DFT results

Task: estimate the r2SCAN result for anti-ThCr2Si2-type Er2BiO2.
Answer: bulk modulus K 81 GPa

Q: What does r2SCAN give for CsPrCdTe3 (Cmcm)?
A: The lattice thermal conductivity along the a axis at 300 K from the Boltzmann transport equation with r2SCAN is 1.04 W/mK, the r2SCAN lattice thermal conductivity κ_L in the b direction at 300 K from the phonon Boltzmann equation is 0.27 W/mK, the lattice thermal conductivity along the c axis at 300 K (BTE, r2SCAN) is 0.64 W/mK, the thermal-conductivity-weighted median phonon mean free path at 300 K from r2SCAN BTE calculations is 9.4 nm, the isotope-pure κ_ph at T = 300 K, averaged over directions (BTE, r2SCAN) is 0.65 W/mK and the proportion of heat-carrying phonon scattering due to four-phonon interactions in an r2SCAN BTE calculation at 300 K is 17.2 %.

Task: estimate the r2SCAN+rVV10 result for the Ba2VS4 (010) surface (P21/m).
Answer: E_surf 0.46 J/m^2

Q: What does r2SCAN give for Mg3Fe8Cd (R3m)?
A: The largest atomic magnetic moment is 2.77 μ_B, the saturation magnetization is 1.36 T, the spin polarization ratio at the Fermi energy (absolute value) is 56 % and the E(lowest non-FM order) − E(FM) is 44 meV per magnetic atom.

Task: estimate the r2SCAN result for HgGa4As4Se (R3m).
Answer: κ_L along the highest-κ direction at 300 K (r2SCAN, BTE) 5.64 W/mK

Task: estimate the r2SCAN0 result for HfMoO4 (P2/c).
Answer: theoretical band gap 2.98 eV

Task: estimate the r2SCAN result for the BaIrIn6 (102) surface (P4/mmm).
Answer: electron work function 3.94 eV

Q: What does HSE06 give for Ag2HgSiTe3Se (P1)?
A: The theoretical minimum direct energy gap is 1.58 eV.

Task: estimate the r2SCAN result for the beta′-molybdic oxide (001) surface (P21/c) (remark: may be polar).
Answer: E_surf 1.81 J/m^2

Task: estimate the r2SCAN result for Gd3SbO7 (Cmcm).
Answer: mass density 7.77 g/cc, energy relative to competing phases -62 meV atom⁻¹ and atomization energy per atom 6.29 eV atom⁻¹

Q: What does r2SCAN give for MgBeTe2 (I-42d)?
A: The heat of formation is -0.72 eV atom⁻¹.

Q: What does HSE06 give for Zn5Se4S (R3m)?
A: The theoretical minimum direct energy gap is 2.37 eV, the mass density is 4.97 g/cc and the energy relative to competing phases is 8 meV atom⁻¹.
In experiments on ZnS0.2Se0.8 (P63mc), the band gap is 2.84 eV (nanostructure, UV-vis absorption edge).

Q: What does r2SCAN give for the perovskite CaRhO3 (121) surface?
A: The electron work function is 5.38 eV.

Q: What does r2SCAN give for cesium hydrogen sulfide (CsSH) (I4/m)?
A: The G is 10 GPa and the Young modulus is 24 GPa.

Q: What does r2SCAN give for Sc11Ga10 (I4/mmm)?
A: The mass density is 4.79 g/cc, the energy relative to competing phases is 26 meV atom⁻¹, the atomization energy per atom is 4.11 eV atom⁻¹ and the density of states at the Fermi energy is 0.70 per eV per atom.

Q: What does HSE06 give for CaIn2O4 (Fd-3m)?
A: The theoretical minimum direct energy gap is 3.58 eV, the theoretical band gap in the presence of spin-orbit coupling is 3.58 eV, the mass density is 5.57 g/cc and the energy relative to competing phases is -21 meV atom⁻¹.
Experiment gives CaIn2O4 (Pnma) a band gap of 3.2 eV (powder, approximate, RuO2-loaded photocatalyst).

Task: estimate the HSE06 result for NaPt2Se3 (P63mc).
Answer: theoretical minimum direct energy gap 1.70 eV and theoretical band gap in the presence of spin-orbit coupling 1.54 eV

Task: estimate the DD-RSH-CAM with spin-orbit coupling result for CuCd2GaTe4 (I-4).
Answer: theoretical band gap 1.42 eV

Task: estimate the HSE06 result for zavaritskite (bismuth oxide fluoride).
Answer: theoretical minimum direct energy gap 4.51 eV and theoretical band gap in the presence of spin-orbit coupling 4.04 eV
Measurements on it find a band gap of 3.64 eV and a band gap of 3.93 eV (powder, diffuse reflectance).

Q: What does r2SCAN give for ScPdGe (P-62m)?
A: The width of the photon-energy interval showing hyperbolic behaviour is 0.00 eV, the chroma C* is 4, the L* colour parameter is 73, the a* (+ red, − green) is 3, the colour coordinate b* is 2 and the lowest principal plasma energy is 3.08 eV.

Task: estimate the G₀W₀@HSE06 with spin-orbit coupling result for Sc2OsPb (P4/mmm).
Answer: G0W0 class margin 0.58 eV

Task: estimate the r2SCAN+rVV10 result for MgAl2SiN4 (I-42m).
Answer: mass density 3.22 g/cc, energy relative to competing phases 42 meV atom⁻¹ and atomization energy per atom 5.67 eV atom⁻¹

Q: What does r2SCAN give for Ti6ON (P-31c)?
A: The G is 78 GPa and the Young modulus is 203 GPa.

Q: What does r2SCAN give for 9R-BaRuO3 (R-3m)?
A: The cell volume per atom is 13.8 A^3/atom.
In the lab, it shows a volume of 13.78 Å³/atom (diffraction).